Computed values

* AuSn (space group Cmcm): r2SCAN formation energy per atom -0.08 eV/atom [experimental value: AuSn (P63/mmc): formation enthalpy = -30.5 kJ/mol, or -0.158 eV per atom (at 273 K, by metal solution calorimetry)]
* Zr3Si3N8 (space group R-3m): vdW-DF3-opt2 (remark: without LO-TO splitting) highest-frequency Γ mode without LO–TO splitting 870 cm⁻¹
* BiAsTe₃ (space group #8): HSE06+D3(BJ) effective mass of electrons 0.14 m₀
* Al5N2P2As (space group R3m): PBEsol elastic constant C33 237.2 GPa, elastic constant C44 37.58 GPa, Poisson's ratio (Voigt–Reuss–Hill average) 0.307, Vickers hardness (empirical model) 6.665 GPa, speed of sound (longitudinal, polycrystalline) 7.251 km/s, v_t (polycrystal) 3.824 km/s
* intermetallic NiCu₂Sn₄ (space group #12), uniaxial [001] strain of -1%: r²SCAN+rVV10 density of states N(E) averaged over approximately E_F ± 0.2 eV 0.318 states/eV per atom, strain energy 0.613 meV atom⁻¹, uniaxial tensile stress (negative in compression) -1.171 GPa
* ReMoS₃Te (space group #156), at 1.5 gigapascals: r²SCAN+D3(BJ)-ATM cell volume per atom 18.8 Å^3/atom
* AgInSeTe (space group #24): r2SCAN (remark: without LO-TO splitting) highest-frequency Γ mode without LO–TO splitting 193 cm⁻¹
* alpha-vanadium pentoxide (space group #59), +4.5% [010] uniaxial strain, lateral dimensions fixed: PBEsol strain energy 15.04 meV atom⁻¹, uniaxial tensile stress (negative in compression) 8.209 GPa
* Ta2VCo2Mo (space group C2/m): optPBE-vdW formation energy per atom -0.14 eV/atom
* Nb2Ni3Co (space group R-3m): HSE03 lowest optical-branch frequency at the BZ center (negative for an imaginary mode) 22.63 cm⁻¹
* Fe3Ge (space group Pm-3m): PBEsol lowest optical-branch frequency at the BZ center (negative for an imaginary mode) 172.1 cm⁻¹
* intermetallic Mg₄IrPdIn₂ (space group #187): PBEsol theoretical bandgap 0.00 eV
* YBiSbInO₆ (space group #146), at 2 gigapascals: r2SCAN static dielectric constant 13.7
* Si₇Ge (space group #215): LDA cell volume per atom 20.0 Å^3/atom
* Zn2As3Br (space group C2/c): rVV10 theoretical direct gap E_g,dir 1.445 eV
* YSeO (space group #64): r2SCAN D_calc 5.648 g/cm³, mean nearest-neighbor separation 2.300 Å, cell parameter a 12.77 Å, unit-cell edge length b 5.825 Å, unit-cell edge length c 5.814 Å, d_avg (Se site to first-shell neighbours) 2.376 Å
* Hg2Zn3S2Se3 (space group R3m), on the lattice of Cd2Zn3S2Se3: PBEsol lowest optical-branch frequency at the BZ center (negative for an imaginary mode) 20.34 cm⁻¹
* MAX-phase Hf₂SnN: HSE06 cell volume per atom 16.6 Å^3/atom
* CsLuSeTe (space group #160): r2SCAN (remark: doubtful) directionally averaged hole effective mass (harmonic mean) 0.430 m₀
* intermetallic Ti₂TaW₅ (space group #12): SG4 cell volume per atom 15.9 Å^3/atom
* TlPbI₃ (thallium lead iodide) (space group #148): HISS elastic constant C13 12.15 GPa, elastic constant C33 16.72 GPa, elastic constant C44 4.79 GPa, Poisson's ratio (Voigt–Reuss–Hill average) 0.398, speed of sound (longitudinal, polycrystalline) 1.794 km/s, v_t (polycrystal) 0.738 km/s
* L12 CrPd₃: r2SCAN cell parameter a 3.894 Å, D_calc 10.44 g/cm³, mean nearest-neighbor separation 2.753 Å, minimum first-shell coordination distance d_min of Pd 2.753 Å, longest Pd–neighbour distance in the first coordination sphere 2.753 Å
* magnesium platinum zinc germanide Mg₃PtZn₃Ge₂ (space group #189): PET-OMAD-S (machine-learned potential) formation energy per atom -0.30 eV/atom
* copper scandium telluride CuScTe₂ (space group #122): PET-MAD-S 1.6 (machine-learned potential) cell volume per atom 30.3 Å^3/atom